Computed values

| Crystal | Symmetry | Case | Theory | Remark | Mean electron mass [m_e] | lab value |
|---|---|---|---|---|---|---|
| Tl2ZnTiS4 | C2/m | +3% shear strain between [100] and [010] | GGA-PBE | doubtful | 0.59 | - |
| CaInAlO4 | R3m | - | GGA-PBE | - | 0.33 | - |
| orthorhombic CdZn$_3$S$_2$Te$_2$ | Cmm2 | - | GGA-PBEsol | - | 0.10 | - |
| monoclinic TiSiO$_4$ | P2$_1$/c | at the lattice parameters of SnSiO$_4$ | TASK | doubtful | 1.53 | - |
| hexagonal MoSSe | P$\bar{6}$m2 | - | PBE+D3(BJ) | - | 0.65 | - |
| cubic BaTiO$_3$ | - | - | DFT-LDA | - | 0.60 | BaTiO3 (P4mm): electron mass 6.5 m_e |
| monoclinic Ge$_4$S$_3$Se$_5$ | C2 | biaxial ε$_∥$ = -2%, (001) plane | r²SCAN | - | 1.00 | - |
| trigonal ScCu$_2$AlO$_4$ | P$\bar{3}$m1 | - | PBE+U+D3(BJ)-ATM | - | 0.54 | - |
| rhombohedral Zn$_3$InGaO$_6$ | R3m | biaxial ε$_∥$ = +1.2%, (0001) plane | GGA-PBEsol | doubtful: the differences between the cells may be largely numerical noise or rounding | 0.17 | unstrained Zn3InGaO6 (R-3m): electron mass 0.2 m_e (Seebeck coefficient against carrier density) |
| monoclinic GeSi$_2$O$_6$ | C2 | uniaxially strained by -1.2% along [001] | GGA-PBEsol | - | 0.52 | - |
| hexagonal WMoS$_2$Se$_2$ | P$\bar{6}$m2 | under uniaxial strain of +1.5% in the [1$\bar{1}$00] direction, other dimensions fixed | DFT-LDA | doubtful | 0.37 | - |
| rhombohedral BaFe$_2$ZrO$_6$ | R3 | - | GGA-PBE | doubtful | 6.46 | - |